Q: What does TPSS give for V6Ge2P in P-62m?
A: The near-Fermi-level density of states (DOS, window half-width ≈ 0.2 eV) is 1.038 states/eV per atom.

Task: estimate the SevenNet-0 (machine-learned potential) result for GeSbO2I in I4mm.
Answer: lowest Γ-point phonon frequency excluding acoustic modes (imaginary reported as negative) -45.09 cm⁻¹

Task: estimate the r2SCAN meta-GGA result for Li3H3I2ClBr3 in Cm (-0.5% biaxial strain in the (001) plane).
Answer: strain energy per atom 0.118 meV atom⁻¹ and average in-plane stress (σxx + σyy)/2 (tensile > 0) -0.146 GPa

Task: estimate the DFT (PBEsol) result for Rb2PdAsP in P21/m.
Answer: lowest Γ-point phonon frequency excluding acoustic modes (imaginary reported as negative) 48.10 cm⁻¹

When SrSiO3 (C2/c) at ambient pressure is measured, the volume is 14.92 Å³/atom (293 K, diffraction).
Task: estimate the HSE06 hybrid DFT result for cubic perovskite SrSiO3 (pressurized to 5 GPa).
Answer: cell volume per atom 9.5 Å³/atom

Q: What does DFT (PBEsol) give for Ba2MgTeO6 in Fm-3m, no. 225?
A: The E_f is -2.43 eV atom⁻¹.

Task: estimate the HISS result for B11 TiAu in P4/nmm, no. 129 (+2.4% [001] uniaxial strain, lateral dimensions fixed).
Answer: lowest Γ-point phonon frequency excluding acoustic modes (imaginary reported as negative) 102.0 cm⁻¹

Task: estimate the HSE06+D3(BJ) result for BiSbSTe2 in Cm, no. 8 (+2% [010] uniaxial strain, lateral dimensions fixed).
Answer: calculated VBM–CBM gap 0.75 eV

Q: What does vdW-DF2 give for NbTiS4 in P-1, no. 2?
A: The calculated VBM–CBM gap is 0.00 eV.

Q: What does r2SCAN+D3(BJ)-ATM give for Zr3Ti3C4 in C2?
A: The cell volume per atom is 13.7 Å³/atom.

Q: What does GAM give for NiCuAs in P4/nmm?
A: The cell volume per atom is 13.7 Å³/atom.

Q: What does DFT-LDA give for LaCuZn2Al in Imm2, no. 44 (remark: doubtful: it includes the strain energy of another functional's geometry)?
A: The E_f is -0.32 eV atom⁻¹.

In the lab, GaSe (P63mc) shows a band gap of 3.0 eV (film, 2 layers, 77 K, scanning tunnelling spectroscopy).
Task: estimate the HSE06+D3(BJ) result for delta-GaSe in P63mc, no. 186 (+2% [1-100] uniaxial strain, lateral dimensions fixed).
Answer: calculated VBM–CBM gap 1.64 eV

Task: estimate the r2SCAN meta-GGA result for CsRbK2Cd4As4 in C2/m, no. 12 ([001] axis strained uniaxially by +1.2%).
Answer: cell volume per atom 32.0 Å³/atom

Task: estimate the r2SCAN meta-GGA result for Cu2Rh3Al5 in P4/mmm, no. 123.
Answer: cell volume per atom 13.1 Å³/atom

Q: What does SevenNet-l3i5 (machine-learned potential) give for KRb2TeF in P4/mmm?
A: The isotropic shear modulus μ (Hill approximation) is 8.88 GPa, the VRH Young's modulus is 23.14 GPa, the elastic tensor component C11 is 34.03 GPa, the elastic tensor component C12 is 10.81 GPa, the elastic tensor component C13 is 14.13 GPa and the elastic tensor component C33 is 30.38 GPa.